Calculated properties

Q: What does hybrid DFT (HSE06) give for BaSrS2 (P4/nmm)?
A: The calculated band-gap energy is 3.17 eV.

Task: estimate the DFT (r2SCAN) result for AsClF3K (P-1).
Answer: calculated band-gap energy 4.95 eV

Task: estimate the DFT (r2SCAN) result for AlIn2Y (P4/mmm).
Answer: calculated band-gap energy 0.00 eV

Q: What does hybrid DFT (HSE06) give for CsIrO6Te (Imma)?
A: The calculated band-gap energy is 1.28 eV.

Task: estimate the hybrid DFT (HSE06) result for Cs3NaO9Pu2 (P-3m1).
Answer: calculated band-gap energy 2.72 eV

Q: What does hybrid DFT (HSE06) give for Cl7Mo3S (Cm)?
A: The calculated band-gap energy is 2.89 eV.

Task: estimate the hybrid DFT (HSE06) result for Li2ZrGeSe4 (P2/m).
Answer: calculated band-gap energy 0.40 eV

Task: estimate the DFT (r2SCAN) result for BaCa2Ga (Cmcm).
Answer: calculated band-gap energy 0.00 eV

Task: estimate the hybrid DFT (HSE06) result for I6In2NaU (R3).
Answer: calculated band-gap energy 2.85 eV

Q: What does DFT (r2SCAN) give for NaPmS2 (R-3m) (remark: 4f levels left out)?
A: The calculated band-gap energy is 2.56 eV.

Task: estimate the hybrid DFT (HSE06) result for C15H18O2S (P21).
Answer: calculated band-gap energy 4.25 eV

Task: estimate the hybrid DFT (HSE06) result for BrH2O2Pu (P21/m).
Answer: calculated band-gap energy 3.29 eV

Task: estimate the DFT (r2SCAN) result for CdSc5Zn4 (P4/mmm).
Answer: calculated band-gap energy 0.00 eV

In the lab, BaO3Sb (breathing-distorted cubic perovskite, Fm-3m) shows a smallest direct gap of 2.54 eV (powder, 300 K, diffuse reflectance spectroscopy).
Task: estimate the hybrid DFT (HSE06) result for BaO3Sb (C2/m).
Answer: calculated band-gap energy 1.51 eV

Task: estimate the DFT (r2SCAN) result for AsCoTe (P213).
Answer: calculated band-gap energy 0.58 eV

Q: What does hybrid DFT (HSE06) give for Na2InAcF8 (P2/m)?
A: The calculated band-gap energy is 6.81 eV.

Q: What does hybrid DFT (HSE06) give for MgO6ReSr2 (C2/m)?
A: The calculated band-gap energy is 0.94 eV.

When BaNb2O6 (C2221) is measured, the band gap is 3.84 eV (powder, diffuse reflectance).
Task: estimate the hybrid DFT (HSE06) result for BaNb2O6 (P4/m).
Answer: calculated band-gap energy 3.22 eV

Task: estimate the hybrid DFT (HSE06) result for Br6CaCs4 (R-3c).
Answer: calculated band-gap energy 5.55 eV

Task: estimate the hybrid DFT (HSE06) result for C40H24CuN6O6 (P-1).
Answer: calculated band-gap energy 3.00 eV

Q: What does hybrid DFT (HSE06) give for FeO6Sr2Zn (Fm-3m)?
A: The calculated band-gap energy is 0.00 eV.

Q: What does hybrid DFT (HSE06) give for K3Sr2Cl7 (I4/mmm)?
A: The calculated band-gap energy is 5.69 eV.

Task: estimate the hybrid DFT (HSE06) result for La2Pd3PtSn2 (P3m1).
Answer: calculated band-gap energy 0.00 eV

Q: What does DFT (r2SCAN) give for AgBa2In6Rh (P-3m1)?
A: The calculated band-gap energy is 0.00 eV.

Q: What does hybrid DFT (HSE06) give for Br2IRu (Amm2)?
A: The calculated band-gap energy is 0.65 eV.

Q: What does hybrid DFT (HSE06) give for Cs3Cd2F7 (I4/mmm)?
A: The calculated band-gap energy is 5.79 eV.

Task: estimate the hybrid DFT (HSE06) result for AuSnTe3Y (P21/m).
Answer: calculated band-gap energy 0.91 eV

Task: estimate the hybrid DFT (HSE06) result for C13H11Cl2CuN3OS (P-1).
Answer: calculated band-gap energy 2.25 eV

Task: estimate the DFT (r2SCAN) result for BaMnNiP2 (I-4m2).
Answer: calculated band-gap energy 0.00 eV

Task: estimate the hybrid DFT (HSE06) result for O8Ra3Ti3 (P-1).
Answer: calculated band-gap energy 0.65 eV

Task: estimate the hybrid DFT (HSE06) result for PdTeSe (Pmn21).
Answer: calculated band-gap energy 0.00 eV

Task: estimate the DFT (r2SCAN) result for Ag3AlGa6 (P-3m1).
Answer: calculated band-gap energy 0.00 eV